HSE06 with spin-orbit coupling gives F3 In1 (space group R-3c, No. 167) (r2SCAN-optimized structure) a calculated VBM–CBM gap of 6.45 eV. As measured, it has a band gap of 8.2 eV.
PBE0 predicts that yttrium iron garnet (Y3Fe5O12) (geometry: r2SCAN+U) has a calculated VBM–CBM gap of 3.99 eV. As measured, it has a band gap of 3.0 eV.
rev-vdW-DF2 predicts that lillianite (Pb3Bi2S6) has a shear modulus (isotropic average) of 16.5 GPa, a Young's modulus (isotropic average) of 44.7 GPa, a Poisson's ratio (polycrystalline average) of 0.359, a single-crystal elastic constant C11 of 93.7 GPa, a single-crystal elastic constant C12 of 40.9 GPa and a single-crystal elastic constant C13 of 31.5 GPa.
AM05 gives chalcopyrite LiInTe2 (space group I-42d) a unit-cell edge length a of 6.517 Å and a lattice constant c of 12.640 Å. Experimentally, LiInTe2 (I-42d) has a = 6.419, c = 12.486 Å (tetragonal).
BLYP predicts that clausthalite (PbSe) (remark: negative for an imaginary frequency, so the structure is unstable in this method; without LO-TO splitting) has an ω_max(Γ) of -38 cm^-1. In experiments on it, the zone-centre TO phonon is 44 cm⁻¹ (NaCl type, 77 K).
r2SCAN predicts that α-BiTaO4 has a total (electronic + ionic) dielectric constant of 57.4. Experiment gives BiTaO4 (phase not stated) a static permittivity of 43.5 (ceramic, microwave frequency).
HSE06 gives Bi1 Cl1 Te1 (space group P6_3mc, No. 186) a unit-cell edge length a of 4.276 Å and a lattice constant c of 13.685 Å. Experiment gives it a = 4.245, c = 12.399 Å (hexagonal layered low-pressure phase, single crystal, single-crystal XRD).
BLYP predicts that Ru2MnGe (space group Fm-3m) (remark: in its own antiferromagnetic order) has a net magnetic moment μ of 0.00 μB/atom.